According to DFT-PBEsol, Ti2CN in P4/mmm (at 2 GPa) has a change in volume of -0.692 %.
At the DFT (LDA) level, ordered Zn0.5Hg0.5Te in #115 (ε_biax = +1.5% in the (001) plane) shows a volume of 31.0 Å³/atom.
According to DFT-PBEsol, intermetallic MoSn2 in #180 (ε_biax = -1.6% in the (0001) plane) (remark: without LO-TO splitting) has a highest zone-center phonon of 219 cm-1.
According to PET-OMat-S (machine-learned potential), Bi2SbTe3 in #164 (remark: doubtful: it relaxed to a cell whose proportions differ from the given one's by over 8%) has a volume of 32.0 Å³/atom.
At the MACE-MPA-0+D3(BJ) (machine-learned potential) level, ScGa2AlO6 in R3 (remark: without LO-TO splitting) shows a highest zone-center phonon of 684 cm-1.
At the DFT-PBEsol level, the magnesium cadmium zinc sulfide MgCdZn2S4 in #156 shows a lowest optical phonon at the zone centre (negative if imaginary) of 38.01 cm⁻¹, a mean electronic relative permittivity of 5.532 and a long-wavelength refractive index (mean over directions) of 2.352.
According to DFT-r2SCAN, the silver titanium chromium fluoride Ag6TiCr2F18 in #164 has a magnetic moment of 0.15 μB/atom.
At the rigid-ion Morse (force field) level, cassiterite (stannic oxide) (ε_biax = +1.5% in the (001) plane) (remark: without LO-TO splitting) shows a highest zone-center phonon of 823 cm-1. In experiments on unstrained SnO2 (rutile (cassiterite), P42/mnm), the highest zone-centre phonon is 773 cm⁻¹ (Raman).
According to DFT-PBE, In2GaAl2P5 in Cm (-2% biaxial strain in the (001) plane) has an electron effective mass of 0.36 m_e.
According to DFT-PBEsol, the scandium gallium aluminum nitride Sc3GaAl2N6 in #8 has a formation energy of -1.41 eV/atom.
At the PET-MAD-S 1.6 (machine-learned potential) level, Al2In3PSb4 in #160 (remark: without LO-TO splitting) shows a highest zone-center phonon of 352 cm-1.
At the SevenNet-0 (machine-learned potential) level, intermetallic Hf2V in #164 (ε_biax = +2% in the (0001) plane) (remark: doubtful: it relaxed to a cell whose proportions differ from the given one's by over 8%) shows a volume of 19.8 Å³/atom.
According to DFT-PBE, the ruthenium nickel germanide RuNiGe4 in #166 has a density of states within about 0.2 eV of the Fermi level of 0.517 states/eV per atom.
According to MACE-MPA-0 (machine-learned potential), Au4AlGa3O8 in P-3m1 has a lowest optical phonon at the zone centre (negative if imaginary) of 25.42 cm⁻¹.
According to PBE+D3(BJ), ordered HfS1.5Te0.5 in #156 has a density of 6.983 g/cm³, a mean distance to the nearest neighbour of 2.609 Å, a lattice constant a of 3.557 Å, a lattice constant c of 12.61 Å and a mean distance from the Hf site to its 6 nearest neighbours of 2.645 Å.
At the DFT-PBEsol level, the copper indium aluminum telluride Cu2InAlTe4 in #82 (uniaxially strained by +2.4% along [110]) shows a hole mass (harmonic mean over directions) of 0.149 m_e, an energy relative to the unstrained cell of 3.013 meV/atom and a uniaxial stress, positive in tension of 1.468 GPa.